Formula & Symmetry & Case & Theory & Result & experiment \\
\hline
ZnGaTeI(0001) & No. 164 & - & HSE06, with the vacuum from r²SCAN+rVV10 & E_vac − E_VBM (HSE06) 4.65 eV; E_vac − EC (HSE06) 2.99 eV & - \\
InOBr(001) & No. 59 & - & HSE06, with the vacuum from r²SCAN+rVV10 & E_vac − E_VBM (HSE06) 7.91 eV; electron affinity χ of the lowest-energy surface calculated with HSE06 4.59 eV & - \\
LiMgCl3(0001) & No. 162 & atoms: as cut & HSE06, with the vacuum from r²SCAN+rVV10 & E_vac − E_VBM (HSE06) 8.43 eV; E_vac − EC (HSE06) 1.69 eV & - \\
BiAsO4 & I41/a & (101) surface & HSE06, with the vacuum from r²SCAN+rVV10 & E_vac − E_VBM (HSE06) 7.03 eV; E_vac − EC (HSE06) 2.62 eV & - \\
Pb3(AsO4)Br3(10-10) & No. 160 & - & HSE06, with the vacuum from r²SCAN+rVV10 & E_vac − E_VBM (HSE06) 6.74 eV; electron affinity χ of the lowest-energy surface calculated with HSE06 2.22 eV & - \\
HgZnGeS4(001) & No. 82 & - & HSE06, with the vacuum from r²SCAN+rVV10 & E_vac − E_VBM (HSE06) 6.66 eV; electron affinity χ of the lowest-energy surface calculated with HSE06 4.17 eV & - \\
CuTaO3 & R-3c & (10-14) surface & HSE06, with the vacuum from r²SCAN+rVV10 & E_vac − E_VBM (HSE06) 6.02 eV; electron affinity χ of the lowest-energy surface calculated with HSE06 3.91 eV & - \\
InTcO4(TeO3) & No. 147 & (0001)-oriented surface & HSE06, with the vacuum from r²SCAN+rVV10 & E_vac − E_VBM (HSE06) 6.26 eV; electron affinity χ of the lowest-energy surface calculated with HSE06 2.91 eV & - \\
AlOCl(001) & No. 59 & - & HSE06, with the vacuum from r²SCAN+rVV10 & E_vac − E_VBM (HSE06) 8.82 eV; electron affinity χ of the lowest-energy surface calculated with HSE06 1.23 eV & - \\
Nb2TeSe2O13(001) & No. 5 & - & HSE06, as a correction to r²SCAN+rVV10 & E_vac − E_VBM (HSE06) 9.79 eV & - \\
orthorhombic GeS & Pnma & (100) surface, against: water & HSE06, with the vacuum from r²SCAN+rVV10 & E_vac − E_VBM (HSE06) 5.11 eV; E_vac − EC (HSE06) 3.40 eV & GeS (Pnma): electron affinity 4.11 eV (photoemission ionisation energy minus band gap); GeS (orthorhombic (GeS-type, Pnma)): ionisation energy 5.7 eV (photoemission) \\
BiCdO2Br(015) & No. 38 & against: water & HSE06, with the vacuum from r²SCAN+rVV10 & E_vac − E_VBM (HSE06) 6.46 eV; E_vac − EC (HSE06) 3.42 eV & - \\